First-principles data

GGA-PBEsol gives Sr3NF3 (space group Pm-3m) an average volume per atom of 19.1 Å3/atom.

r2SCAN+D3(BJ) predicts that Ga₂AsP (space group Cmmm, orthorhombic) has an average volume per atom of 22.6 Å3/atom.

PET-OMat-S (machine-learned potential) predicts that scheelite-type hafnium silicate (space group I4₁/a, tetragonal) has an average volume per atom of 9.9 Å3/atom. Measurements on HfSiO4 (I41/amd) find a volume of 10.73 Å³/atom (diffraction).

GGA-PBEsol predicts that K₂BeGeTe₄ (space group I4̄, tetragonal) (biaxial ε_∥ = +2%, (001) plane) has an average volume per atom of 33.1 Å3/atom.

GGA-PBEsol gives pyrochlore Lu2V2O7 (space group Fd-3m) an average volume per atom of 10.9 Å3/atom.

HISS gives W₃Fe (space group Cmmm, orthorhombic) an average volume per atom of 15.1 Å3/atom.

GGA-PBEsol predicts that TiMoCu₂ (space group Imm2, orthorhombic) has an average volume per atom of 13.5 Å3/atom.

GGA-PBEsol predicts that NbIrTiAl (space group F-43m) (remark: not the ground state) has an average volume per atom of 15.4 Å3/atom.

PET-OMAD-S (machine-learned potential) gives K₃AuSeS (space group R3c, rhombohedral) an average volume per atom of 32.4 Å3/atom.

LDA gives Cd2STe (space group Pmn21) (at 2 GPa) an average volume per atom of 27.3 Å3/atom.

LDA gives Ga2Al2As2PSb (space group P2) an average volume per atom of 23.0 Å3/atom.

r2SCAN+D3(BJ)-ATM predicts that Cd₂OS (space group Cm, monoclinic) has an average volume per atom of 19.9 Å3/atom.